Cs₂NbSbO₆ (space group Fm3̄m, #225)
functional: DFT-r2SCAN
theoretical bandgap energy: 1.76 eV

Ge2SeTe (space group P21/m), sheet, 2 layers
functional: DFT-PBEsol
theoretical bandgap energy: 0.86 eV

Li₃LaBi₂, (10-10) film, thickness: approx. 12 Å
functional: PBE+D3
remark: doubtful: the gap is so narrow that the bands may be crossed or inverted
theoretical bandgap energy: 0.03 eV

Sn₃O₄ (space group P4₂/mbc, #135)
functional: DFT-HSE06
theoretical bandgap energy: 2.33 eV
measured: Sn3O4 (phase not stated): band gap 2.9 eV (approximate value)

stishovite (SiO2) (space group P42/mnm), (001) surface, 5.4 Å film
functional: r2SCAN+D3(BJ)-ATM
theoretical bandgap energy: 5.20 eV
measured: bulk SiO2 (P42/mnm): optical gap 8.75 eV (single crystal, 290 K, optical absorption threshold)

cadmoselite (CdSe), (101̄0) surface, 7.4 Å thick film
functional: DFT-r2SCAN
theoretical bandgap energy: 1.75 eV
measured: bulk CdSe (P63mc): band gap 1.7 eV (300 K)

MgCdAsCl (space group P3m1), (11-20) surface, 6.6 Å film
functional: DFT-HSE06
theoretical bandgap energy: 1.45 eV

SnO₂, (001) film, thickness: approx. 8 Å
functional: PBE+D3(BJ)
theoretical bandgap energy: 0.47 eV

Ga₂Al₂Sb₃As (space group R3m, #160)
functional: WC
remark: doubtful: the gap is so narrow that the bands may be crossed or inverted
theoretical bandgap energy: 0.10 eV

C49 TiSi2 (space group Cmcm), (110) surface, 10.3 Å film
functional: rev-vdW-DF2
theoretical bandgap energy: 0.00 eV
measured: bulk TiSi2 (C49, Cmcm): band gap 0 eV (metallic, no gap)

K₄IBr₂Cl (space group I4/mmm, #139)
functional: PBE0
theoretical bandgap energy: 5.79 eV

CoSi₂, (110) film, approx. thickness 9 Å, V instead of the outermost Si
functional: DFT-PBEsol
theoretical bandgap energy: 0.00 eV

L12 PdCu₃, (111) surface, 8.6 Å thick film
functional: DFT-PBE
theoretical bandgap energy: 0.00 eV
measured: bulk PdCu3 (Fm-3m): band gap 0 eV (a metal, no gap)

α-cristobalite-like CO₂ (space group P4₁2₁2, #92)
functional: B3LYP
theoretical bandgap energy: 9.16 eV

zinc-blende InAs (space group F-43m), (110) surface, 8.6 Å film
functional: DFT-HSE06
theoretical bandgap energy: 1.53 eV
measured: bulk InAs (F-43m): band gap 0.36 eV

In4TeSeS2 (space group Cm), sheet, 1 layer
functional: DFT (LDA)
theoretical bandgap energy: 1.21 eV

bcc W, (110) surface, 11.2 Å thick film
functional: DFT-PBE
theoretical bandgap energy: 0.00 eV
measured: bulk W (Im-3m): band gap 0 eV (a metal, no gap)

PbCdSSe (space group R3m, #160), (112̄0) surface, 4.0 Å thick film
functional: DFT (LDA)
theoretical bandgap energy: 1.61 eV

In₂Ga₃AlSb₆ (space group Cm, #8)
functional: r2SCAN+rVV10
theoretical bandgap energy: 0.26 eV

InTe (space group R3m, #160), sheet, number of layers: 1
functional: DFT-HSE06
theoretical bandgap energy: 2.35 eV
measured: InTe (P63/mmc): band gap 2.1 eV (film, 1 layer, scanning tunnelling spectroscopy)

CoPtNi (space group P3m1, #156), (112̄0) surface, 4.0 Å thick film
functional: DFT-PBE
theoretical bandgap energy: 0.00 eV

Li₃PS₄ (space group I4̄2m, #121), (100) surface, 5.5 Å thick film
functional: PBE0@PBE
theoretical bandgap energy: 4.61 eV

2H-WTe₂, sheet, 3L
functional: HSE06@PBE
theoretical bandgap energy: 1.32 eV
measured: WTe2 (1T', 6-layer polytype): band gap 0.06 eV (quantum spin Hall monolayer on bilayer graphene/6H-SiC, ARPES)

CdCl2 (space group R-3m), sheet, 1 layer
functional: DFT-HSE06
theoretical bandgap energy: 5.44 eV
measured: bulk CdCl2 (R-3m): band gap 6.4 eV (single crystal, near-normal-incidence reflectance)

rock-salt BaS (space group Fm-3m)
functional: rSCAN
theoretical bandgap energy: 2.58 eV
measured: band gap 3.81 eV (NaCl structure, 2 K, indirect, X-Gamma)

TlAlF₄ (space group P4/mmm, #123)
functional: B3LYP
theoretical bandgap energy: 5.92 eV

NbS₂ (space group P3̄m1, #164), sheet, number of layers: 1
functional: rSCAN
theoretical bandgap energy: 0.00 eV
measured: bulk NbS2 (P63/mmc): band gap 0 eV (a metal, no gap)

LaTaO4 (space group Cmc21), (010) surface, 15.0 Å film
functional: DFT-PBE
theoretical bandgap energy: 3.35 eV

ZnTe (space group F4̄3m, #216), (110) surface, 17.5 Å thick film
functional: HSE06@PBE
theoretical bandgap energy: 2.35 eV
measured: bulk ZnTe (F-43m): band gap 2.29 eV (298 K)

B₂AsSb (space group R3m, #160), (112̄0) surface, 8.9 Å thick film
functional: DFT-r2SCAN
theoretical bandgap energy: 0.46 eV

BN (space group P6̄m2, #187), sheet, number of layers: 1
functional: optB88-vdW
theoretical bandgap energy: 4.22 eV
measured: BN (P-6m2): optical gap 5.83 eV (film, 1 layer, UV-vis absorption)

BeTiB (space group P-6m2), (11-20) surface, 8.2 Å film
functional: DFT-PBEsol
theoretical bandgap energy: 0.00 eV